intermetallic NbW$_3$ (No. 71), P = 6 GPa by PBEsol → calculated band gap 0.0 eV
In$_2$GaP$_3$ (indium gallium phosphide) (No. 119), -1.5% equibiaxial strain in (001) by PET-OMAD-S (machine-learned potential) → volume 23 Å³ per atom
calcite CaCO3 (R-3c), at 7.5 GPa by LDA → volume 11 Å³ per atom; vs measured: CaCO3 (R-3c) at ambient pressure: volume 12.26 Å³/atom (diffraction)
MoSSe (No. 8) by r²SCAN+D3(BJ) (remark: without LO-TO splitting) → highest zone-center phonon 440 cm⁻¹; vs measured: MoSSe (Janus 2H-type monolayer, P3m1): highest zone-centre phonon 444 cm⁻¹ (monolayer, 10 K, Raman)
La2O2S (I4/mmm) by PBEsol → highest zone-centre vibration of the computed cell 559.9 cm⁻¹
Y$_3$Zr$_3$SbAs$_5$ (No. 8) by PET-MAD-S 1.6 (machine-learned potential) → transverse speed of sound in a polycrystal 3.048 km/s, elastic Debye temperature 353.8 K
CdHg$_2$Zn$_2$Te$_5$ (cadmium mercury zinc telluride) (No. 160) by SevenNet-0 (machine-learned potential) → formation energy -0.4 eV per atom
KCd$_2$GaSe$_4$ (potassium cadmium gallium selenide) (No. 82) by PBEsol → lowest optical phonon at the zone centre (negative if imaginary) 26.22 cm⁻¹
L12-ordered Cu$_3$Ag by EAM (force field) → volume 14 Å³ per atom
YVO$_4$ (yttrium vanadate) (No. 63) by HSE06 (remark: doubtful: it includes the strain energy of another functional's geometry) → energy relative to the I41/amd structure 76.61 meV/atom
Ca$_4$BiSe$_2$I (No. 139) by PBEsol → volume 29 Å³ per atom
CoCuAl2 (Pmc21) by PET-OMat-S (machine-learned potential) → shear modulus (Hill average) 49.89 GPa, Young's modulus (Hill average) 132.9 GPa, Poisson's ratio (Hill average) 0.332, longitudinal speed of sound in a polycrystal 5.867 km/s, transverse speed of sound in a polycrystal 2.943 km/s, elastic Debye temperature 421.0 K
Rb$_2$AgAsF$_6$ (No. 225) by PBEsol → formation energy -2.1 eV per atom
RbErTe2 (R-3m) by MACE-MPA-0 (machine-learned potential) → lowest optical phonon at the zone centre (negative if imaginary) 54.61 cm⁻¹
Ra2HgSeO6 (Fm-3m) by r2SCAN → density 9.310 g/cm³, mean distance to the nearest neighbour 2.118 Å, lattice constant a 8.389 Å, mean distance from the Hg site to its 6 nearest neighbours 2.356 Å
LaY$_5$Sc$_2$O$_{12}$ (lanthanum yttrium scandium oxide) (No. 1) by HSE06 → mean distance from La to its 6 nearest neighbours 2.394 Å